DFT results

- Ca$_4$Sc$_6$O$_{13}$ in I$\bar{4}$3m: MACE-MPA-0 (machine-learned potential) min. optical phonon freq. at Γ (imag. as negative) 64.02 cm-1
- CuNbO$_3$ in C2/m, -3% equibiaxial strain in (100): DFT-PBEsol min. optical phonon freq. at Γ (imag. as negative) 37.86 cm-1
- In$_3$GaTe$_4$ in R3m: rVV10 min. optical phonon freq. at Γ (imag. as negative) 17.68 cm-1
- TiPtSi in F$\bar{4}$3m, -0.5% equibiaxial strain in (001): DFT-PBEsol min. optical phonon freq. at Γ (imag. as negative) 260.1 cm-1, average lattice thermal conductivity at 300 K 32.83 W m-1 K-1, κ$_L$ (⊥ c, 300 K) 32.76 W m-1 K-1, lattice contribution to the c-axis thermal conductivity at 300 K 32.95 W m-1 K-1, Tr(κ$_L$)/3 at 300 K with zero isotopic mass variance 34.41 W m-1 K-1
- Zn$_4$S$_3$Se in Amm2: DFT-r2SCAN min. optical phonon freq. at Γ (imag. as negative) 63.01 cm-1, average lattice thermal conductivity at 300 K 19.89 W m-1 K-1, Tr(κ$_L$)/3 at 300 K with zero isotopic mass variance 20.94 W m-1 K-1
- chalcopyrite AgInSe$_2$: DFT (LDA) min. optical phonon freq. at Γ (imag. as negative) 28.19 cm-1
- K$_2$LiP in R3m: PET-MAD-S 1.6 (machine-learned potential) (remark: doubtful: it relaxed to a cell whose proportions differ from the given one's by over 8%) min. optical phonon freq. at Γ (imag. as negative) 115.7 cm-1
- V$_3$Cu$_2$ in I4/mmm: DFT-HSE06 min. optical phonon freq. at Γ (imag. as negative) 116.8 cm-1
- BaScSiF in P4/nmm: DFT-PBEsol min. optical phonon freq. at Γ (imag. as negative) 64.56 cm-1
- BeZn$_4$S$_3$Te$_2$ in R3m, -1% equibiaxial strain in (10$\bar{1}$0): DFT-PBEsol min. optical phonon freq. at Γ (imag. as negative) 31.58 cm-1
- alpha-quartz GeO$_2$ in P3$_1$21, applied [1$\bar{1}$00]–[11$\bar{2}$0] shear of +2.25%: DFT-r2SCAN min. optical phonon freq. at Γ (imag. as negative) 119.4 cm-1, average electronic part of the relative permittivity 2.950, orientationally averaged refractive index in the long-wavelength limit 1.718; vs experiment: unstrained GeO2 (P42/mnm): electronic permittivity 4.1 (in the basal plane); unstrained GeO2 (crystalline, 4-coordinated Ge, P3121): refractive index 1.708 (at 589 nm, mean over crystal directions if anisotropic)
- WSn$_2$ in I4/mcm: DFT-HSE06 min. optical phonon freq. at Γ (imag. as negative) 105.8 cm-1
- LiSiNO in R3m: DFT-PBEsol min. optical phonon freq. at Γ (imag. as negative) 230.3 cm-1, average lattice thermal conductivity at 300 K 104.5 W m-1 K-1, κ$_L$ (⊥ c, 300 K) 143.4 W m-1 K-1, lattice contribution to the c-axis thermal conductivity at 300 K 26.80 W m-1 K-1, Tr(κ$_L$)/3 at 300 K with zero isotopic mass variance 110.9 W m-1 K-1, average electronic part of the relative permittivity 3.543
- V$_8$Rh in I4/mmm, -1.2% [001] uniaxial strain: DFT-PBEsol min. optical phonon freq. at Γ (imag. as negative) 149.7 cm-1
- AlVO4 in Cmcm: PET-MAD-S 1.6 (machine-learned potential) min. optical phonon freq. at Γ (imag. as negative) 181.2 cm-1
- Ta$_3$In in P4/mmm: HSE12s min. optical phonon freq. at Γ (imag. as negative) 114.2 cm-1